* Sn3SiGe4 [P-43m, No. 215], aluminum dopant on a tin site (Al_Sn), 1 in 12: PET-OMat-S (machine-learned potential) substitution energy -0.08 eV
* SnZnAsSb [R3m, No. 160], neutral arsenic on the tin site (As_Sn), 28-atom cell: PBEsol N(E) within ~0.4 eV of EF 0.138 states/eV per atom
* GeSSe [P3m1, No. 156], isolated sheet, 2 layers: LDA cleavage energy 0.20 J/m^2
* NbTa2Se2Te4 [Cm, No. 8], neutral niobium on the tellurium site (Nb_Te) (site 2 of 4), 27-atom cell: optB88-vdW N(E) within ~0.4 eV of EF 0.469 states/eV per atom
* BiSbTe3 [R-3m], sheet, 1 layer: PBE+D3(BJ) mean distance to the closest neighbouring atom 3.051 Å, thickness between the outermost atoms 7.499 Å, a-axis length 4.293 Å
* PdSi, slab cut parallel to the (001) plane, about 12 Å thick, with Ge for the outermost Si: PBEsol work function 4.52 eV
* Al3GaO6 [R3, No. 146]: r²SCAN0 theoretical maximum gap around the Fermi energy 7.641 eV, theoretical E_gap (HOMO-LUMO) 7.641 eV; vs observed: Al3GaO6 (alloy, R-3c): band gap 7.88 eV (film, XPS energy-loss onset)
* Ga3As2Sb(100) [I-4m2, No. 119], 8.4 Å film: HSE06 ionization energy 5.09 eV
* Ni2CoFe(110) [Pmmm, No. 47], 6.0 Å film: r2SCAN magnetic moment per atom 1.56 μB/atom
* Hf2SSe3 [Pm, No. 6], isolated sheet, 1 layer: HSE06@PBE EA 4.67 eV
* MnP-type NiSi [Pnma], (001) surface, 8.3 Å film: PBEsol E_surf 2.19 J/m^2
* ZrHfO4(110) [I41/a, No. 88], 3.6 Å film: r2SCAN EA 2.22 eV
* ZrTi2Se4Te2 [C2/m, No. 12]: LDA N(E) within ~0.4 eV of EF 0.376 states/eV per atom
* Co3Ge2SeS [R3m, No. 160]: WC (remark: doubtful: the cell and its end members may not have kept one structure) mixing energy relative to Co3Ge2Se2 and Co3Ge2S2 in the R-3m structure -2.928 meV per atom
* HfSn3S8 [R-3m], Sb substituting for Sn, 1 in 6: MACE-MPA-0 (machine-learned potential) substitution energy 0.72 eV
* Ta2SrBaO6 [P4/mmm, No. 123], neutral oxygen vacancy defect (Vac_O) (site 3 of 3), 30-atom cell, from the pure elements: r2SCAN E_form 6.74 eV
* TiZrO4 [C2/m, No. 12]: LDA theoretical Eg 3.23 eV; vs observed: TiZrO4 (alloy, Pbcn): band gap 3.65 eV (diffuse reflectance at room temperature)
* WSSe [Cm, No. 8]: PBE+D3(BJ) a-axis length 25.63 Å, b lattice parameter 3.216 Å, length of lattice vector c 5.564 Å, density ρ 8.747 g/cm^3, mean distance to the closest neighbouring atom 2.450 Å, lattice angle β of the conventional cell 102.5 deg
* Hf2MgN3I(110) [P4/mmm, No. 123], 11.2 Å film: PBE mean distance to the closest neighbouring atom 2.304 Å, geometric slab thickness excluding atomic radii 11.71 Å, minimum atomic pair distance r_min 2.112 Å
* AlCr3O4Cl4, neutral chromium vacancy defect (Vac_Cr) (6-fold site) in a sheet, 24-atom cell: PBE net spin magnetisation per cell 12 Bohr magnetons, largest atomic spin magnetic moment 2.699 Bohr magnetons
* InAl5P3As3 [Pm, No. 6]: PBEsol harmonic mean of the directional hole effective masses 0.267 m_e, mixing energy relative to In2PAs and Al2PAs in the Pm structure 11.08 meV per atom
* CuPt-ordered In2PAs [R3m], (11-20) surface, 8.5 Å film: LDA (remark: doubtful: it includes the strain energy of another functional's geometry) E_surf 0.69 J/m^2
* MoWTe3S, isolated sheet: Stillinger-Weber (force field) alloy formation energy referenced to the corresponding WMoTe4 and WMoS4 sheets 73.53 meV per atom
* LiSbO2 [P4mm, No. 99], isolated sheet, 3 layers: rVV10 theoretical Eg^dir 1.790 eV
* BiNbLi2O6 [R-3, No. 148]: PBEsol elastic Debye temperature θD 525.4 K
* Co3Ti3GeSi2 [P31m, No. 157], neutral germanium on the silicon site (Ge_Si), 27-atom cell: rSCAN N(E) within ~0.4 eV of EF 0.654 states/eV per atom
* Hf3TiMo2N6 [P-62m]: PBE (remark: doubtful: it includes the strain energy of another functional's geometry) mixing energy relative to HfTiN2 and HfMoN2 in the P-6m2 structure -48.20 meV per atom
* cubic CrKRb2F6: PBEsol heat of formation -2.82 eV atom⁻¹
* Al4LiNa3O8 [C2, No. 5], neutral sodium vacancy defect (Vac_Na) (site 2 of 2), 32-atom cell, from the pure elements: PBE+D4 (remark: doubtful: it includes the strain energy of another functional's geometry) E_form 4.17 eV
* FeMg2SrH8(10-10) [P-3m1, No. 164], 11.7 Å film: PBE (remark: doubtful) theoretical Eg 1.66 eV
* SnGeS2Se2, gallium dopant on a germanium site (Ga_Ge) in a sheet, 25% Ga: r2SCAN thickness between the outermost atoms 3.073 Å, average of the 6 shortest interatomic distances from the doping site 2.562 Å, relative variation of the area per atom -1.294 %
* ZnHgTe2 [R3m, No. 160]: PBEsol V/N 31.0 A^3/atom